First-principles data

AgSbSiO5 (Pnna), gap: G0W0, wavelength: 589, thickness: 500 / G₀W₀@r2SCAN / calculated G0W0 band gap to which the spectrum is shifted 4.68 eV
Mg4CdTe5 (P3m1) / G₀W₀@r2SCAN / calculated G0W0 band gap to which the spectrum is shifted 3.00 eV / calculated G₀W₀ gap 3.00 eV
cubic ZnTe, gap: G0W0, wavelength: 589, thickness: 100 / G₀W₀@r2SCAN / calculated G0W0 band gap to which the spectrum is shifted 2.62 eV [measured: band gap 2.26 eV]
In2AlN3 (Cmc21), gap: G0W0, wavelength: 589, thickness: 500 / G₀W₀@r2SCAN / calculated G0W0 band gap to which the spectrum is shifted 2.25 eV